Calculated properties

Co4Ni4AsP3 in I4mm, at 10 GPa / r2SCAN+SOC / computed band-gap energy 0.00 eV
Te3SeO8 in C2, monoclinic, at 8 GPa / r2SCAN / lowest optical phonon frequency at Γ (imaginary shown as negative) 66.71 cm-1
TiC in I4/mmm, tetragonal / LDA / mean atomic volume 9.6 Å^3/atom [experimental value: TiC (Fm-3m): volume 10.13 Å³/atom (diffraction)]
Na2CaGeCl6 in R3, -0.75% biaxial strain in the (0001) plane / r2SCAN / strain perpendicular to the (0001) plane 0.867 %
orthorhombic PtGe, under biaxial strain of -3% in the (001) plane / r2SCAN / computed band-gap energy 0.00 eV [experimental value: unstrained PtGe (B31, Pnma): band gap 0 eV (a metal, no gap)]
MgZnO2 in P-4m2, +2% biaxial strain in the (001) plane / r2SCAN / mean atomic volume 11.9 Å^3/atom
Pd4GeSi in P4/mmm, tetragonal / HISS / density of states within about 0.2 eV of the Fermi energy 0.217 states/eV per atom
ZrHf3C4 in Pm-3m, cubic / r2SCAN+rVV10 (remark: doubtful: it includes the strain energy of another functional's geometry) / formation energy -1.16 eV atom⁻¹
AlGaBSb3 in Imm2, orthorhombic / r2SCAN / computed lowest direct bandgap 0.215 eV
PdV2BaO8 in P-3, trigonal, under biaxial strain of +2% in the (11-20) plane / r2SCAN / unit-cell parameter c 7.563 Å / crystallographic density Dx 4.492 g/cm³ / mean NN distance 1.831 Å / shortest V nearest-neighbour distance 1.659 Å / longest V bond length in the first coordination shell 1.737 Å / strain perpendicular to the (11-20) plane -1.101 %
Sc2FeRuIn2 in Amm2, +2.4% uniaxial strain along [100] / SOGGA / energy difference ΔE with respect to the unstrained lattice 5.077 meV/atom / uniaxial stress (tension positive) 3.984 GPa
RuCo2VTa2 in C2/m, monoclinic / TASK / computed band-gap energy 0.00 eV
Pt3Tl in Pm-3m / r2SCAN / crystallographic density Dx 19.55 g/cm³ / mean NN distance 2.873 Å / a-axis length 4.063 Å / average Tl-site bond length (12 nearest neighbors) 2.873 Å
Cu2ScLaO2Te2 in P4mm, tetragonal / r2SCAN / me* 0.87 mₑ
AuMgRbS2 in Cmme, orthorhombic / MACE-MPA-0 (machine-learned potential) / formation energy -1.03 eV atom⁻¹
Cd4BeSe5 in R3m, rhombohedral / PET-MAD-S 1.6 (machine-learned potential) (remark: without LO-TO splitting) / top zone-centre optical mode 534 cm-1
ZnMg3O4 in Pmm2, orthorhombic / PBEsol / mean atomic volume 11.1 Å^3/atom
ZnCaBaSb2 in Cmc21, orthorhombic / PBEsol / lowest optical phonon frequency at Γ (imaginary shown as negative) 50.06 cm-1
Al2RhRu2Ti in Cmmm, orthorhombic / r2SCAN / formation energy -0.93 eV atom⁻¹
Co6TiZr2Sc3 in Cmmm, orthorhombic, under biaxial strain of +2.4% in the (001) plane / PET-OMat-S (machine-learned potential) / mean atomic volume 15.8 Å^3/atom
AlTa5 in Cmmm, orthorhombic / HSE06 / mean atomic volume 17.7 Å^3/atom
Ce2BaSe3 in P-3m1, trigonal / MACE-MPA-0 (machine-learned potential) / bulk modulus 53 GPa
Ru2TaZr in P4/mmm, tetragonal / r2SCAN / a-axis length 3.156 Å / unit-cell parameter c 6.629 Å / crystallographic density Dx 11.93 g/cm³ / mean NN distance 2.749 Å
CuLi2AsS4 in I-42m, tetragonal / PBEsol (remark: doubtful) / directional harmonic mean hole mass ⟨1/mh*⟩⁻¹ 0.851 mₑ